First-principles data

UB2 (P6/mmm, hexagonal) was studied in BLYP, where its formation energy equals -0.51 eV/atom. As measured, it has a formation enthalpy of -164.5 kJ/mol (298 K).
Within DFT (LDA), MnWO4 (P2/c, monoclinic) is found to have a formation energy of -2.17 eV/atom. As measured, it has a formation enthalpy of -312 kcal/mol (huebnerite, 298 K).
Within rVV10, K3Ta2AsS11 (Cc, monoclinic) is found to have a formation energy of -0.89 eV/atom.
Within BLYP, C14 YOs2 (P63/mmc) is found to have a formation energy of -0.44 eV/atom. Experiment gives it a formation enthalpy of -74.4 kJ/mol (powder, direct synthesis calorimetry at 1473 K).
Ir3Ge7-type Mo3Sb7 was studied in r²SCAN+D3, where its formation energy equals -0.03 eV/atom.
Within DFT (PBE), HgF2 (Fm-3m, cubic) is found to have a formation energy of -1.39 eV/atom. Experimentally, it has a formation enthalpy of -400 kJ/mol (298 K).
alpha-SrTa2O6 was studied in hybrid DFT (HSE06), where its formation energy equals -3.12 eV/atom.
Within hybrid DFT (HSE06), HgCl2 (Pnma, orthorhombic) is found to have a formation energy of -0.74 eV/atom. Measurements on HgCl2 (Pnma) find a formation enthalpy of -53.6 kcal/mol, or -0.775 eV/atom (298 K).
YAg (Pm-3m, cubic) was studied in revPBE+D3, where its formation energy equals -0.30 eV/atom. In the lab, YAg (Pm-3m) shows a formation enthalpy of -53.6 kJ/mol.
Within HSEsol, ScCl3 (R-3) is found to have a formation energy of -2.37 eV/atom. Experiment gives ScCl3 (R-3) a formation enthalpy of -944.8 kJ/mol (single crystal, 298 K).
B11 TiAu (P4/nmm) was studied in DFT (r2SCAN), where its formation energy equals -0.47 eV/atom.
Within vdW-DF3-opt2, Pd2ZrGa (Fm-3m) is found to have a formation energy of -0.73 eV/atom.
Within DFT (r2SCAN), rhombohedral Bi2Se3 (R-3m, rhombohedral) is found to have a formation energy of -0.43 eV/atom. In the lab, it shows a formation enthalpy of -140.2 kJ/mol (298 K).
Within DFT (LDA), TiFe (Pm-3m) is found to have a formation energy of -0.46 eV/atom. In experiments on it, the formation enthalpy is -45 kJ/mol, or -0.2332 eV/atom (298 K, solution calorimetry in liquid Al).
Within DFT (LDA), Pb2NbO2(SeO3)2Cl (P21, monoclinic) is found to have a formation energy of -1.68 eV/atom.
Within DFT (LDA), Sr(NO3)2 (Pa-3, cubic) is found to have a formation energy of -1.49 eV/atom. Experiment gives it a formation enthalpy of -233.8 kcal/mol (298 K).
demicheleite-(Br) (BiSBr) was studied in rVV10, where its formation energy equals -0.58 eV/atom. When it is measured, the formation enthalpy is -168.2 kJ/mol (powder, 298 K, decomposition pressure measurements).
Within vdW-DF-cx, xenotime YPO4 (I41/amd) is found to have a formation energy of -3.15 eV/atom.
Rb2CuCl4 (Cmce, orthorhombic) was studied in B3LYP, where its formation energy equals -1.56 eV/atom.
Within vdW-DF-cx, fayalite (Fe2SiO4) is found to have a formation energy of -1.72 eV/atom. In the lab, it shows a formation enthalpy of -1479.9 kJ/mol (fayalite, 298 K).
LaCoGe3 (I4mm) was studied in vdW-DF3-opt2, where its formation energy equals -0.64 eV/atom.
Within BLYP, Sr2ZnSn2OS6 (P-421m) is found to have a formation energy of -1.26 eV/atom.
Within HSE06+D3, perovskite KCuF3 (I4/mcm) is found to have a formation energy of -2.33 eV/atom.
Within r²SCAN+D3, (NH4)6Sb4(SO4)3F12 (P3, trigonal) is found to have a formation energy of -1.34 eV/atom.
Within rVV10, NdB4 (P4/mbm, tetragonal) is found to have a formation energy of -0.53 eV/atom. Experiment gives it a formation enthalpy of -266 kJ/mol, or -0.552 eV per atom (give or take 0.016, at 298 K).
Within rVV10, YNiC2 (Amm2, orthorhombic) is found to have a formation energy of -0.33 eV/atom.
Pb3BiV3O12 (Cc, monoclinic) was studied in DFT (PBE), where its formation energy equals -1.95 eV/atom.
Within DFT (LDA), Rb3Nb2AsSe11 (Cc, monoclinic) is found to have a formation energy of -0.73 eV/atom.
Pd(IO3)2 (Pbca) was studied in revPBE (remark: it relaxed far from the starting structure), where its formation energy equals -0.13 eV/atom.
YNi2B2C (I4/mmm) was studied in LAK, where its formation energy equals -0.44 eV/atom.
2H-MoSe2 (P63/mmc, hexagonal) was studied in DFT (PBE), where its formation energy equals -0.68 eV/atom. Measurements on it find a formation enthalpy of -234.4 kJ/mol (298 K, fluorine combustion calorimetry).
Ba2ZnV2O8 (P21/c, monoclinic) was studied in DFT (LDA), where its formation energy equals -2.88 eV/atom.